Calculated properties

With r2SCAN, we obtain for FeSi-type MnSi a bulk modulus of 186 GPa. In the lab, MnSi (P213) shows a bulk modulus of 167 GPa (X-ray diffraction in a diamond anvil cell).
With HISS, we obtain for rock-salt UAs a density of states within about 0.2 eV of the Fermi level of 0.144 states/eV per atom, a spin polarisation near the Fermi level of 59.73 % and a largest spin moment on one atom of 2.737 μB. Experiment gives it an ordered moment of 2.25 μB (for U).
With PET-MAD-S 1.6 (machine-learned potential), we obtain for Mo (Im-3m) (-2.25% biaxial strain in the (111) plane, other dimensions held) an energy relative to the unstrained cell of 20.80 meV/atom and a mean in-plane stress, positive in tension of -9.536 GPa.
Calculations on CaCu$_{2}$O$_{3}$ (calcium copper oxide) (Cmmm) with PBEsol yield a formation energy of -1.39 eV/atom.
With r2SCAN, we obtain for intermetallic NbRu$_{4}$Al$_{3}$ (P4/mmm) a density of 8.629 g/cm³, a mean distance to the nearest neighbour of 2.614 Å, a lattice constant a of 4.287 Å, a lattice constant c of 6.052 Å and a mean distance from the Nb site to its 8 nearest neighbours of 2.644 Å.
With WC, we obtain for intermetallic FeGaSn (Pmmm) (remark: not the ground state; doubtful) a theoretical band gap of 0.00 eV.
With r2SCAN, we obtain for B-Ta2O5 (C2/c) (+2% biaxial strain in the (100) plane) a volume of 12.4 Å³/atom. Experiment gives unstrained Ta2O5 (Pmmm) a volume of 12.73 Å³/atom (diffraction).
Calculations on AcAgSeO$_{6}$ (P312) with PBEsol yield a lowest optical phonon at the zone centre (negative if imaginary) of -188.1 cm⁻¹, a reflectance at 589 nm of 23.73 %, a refractive index at 589 nm of 1.662, an extinction coefficient at 589 nm of 1.277, a refractive index at 193 nm of 2.176 and an extinction coefficient at 193 nm of 0.525.
Calculations on TiMoPbC (P63mc) with PET-OMat-S (machine-learned potential) yield a formation energy of -0.27 eV/atom.
With r2SCAN, we obtain for Ir$_{2}$Si (iridium silicide) (I4/mmm) (keeping the Pt$_{2}$Si lattice) an elastic constant C13 of 132.4 GPa, an elastic constant C33 of 310.1 GPa, an elastic constant C44 of 40.90 GPa and a Poisson's ratio (Hill average) of 0.381.
Calculations on monoclinic Gd$_{2}$O$_{3}$ (C2/m) with SevenNet-l3i5 (machine-learned potential) yield a formation energy of -3.45 eV/atom. Measurements on it find a formation enthalpy of -1816 kJ/mol (B-type (monoclinic), 298.15 K, combustion calorimetry).
Calculations on C$_{10}$H$_{8}$I$_{2}$N$_{2}$Pd (C2/c) with HSE06 yield a theoretical smallest direct gap of 2.576 eV.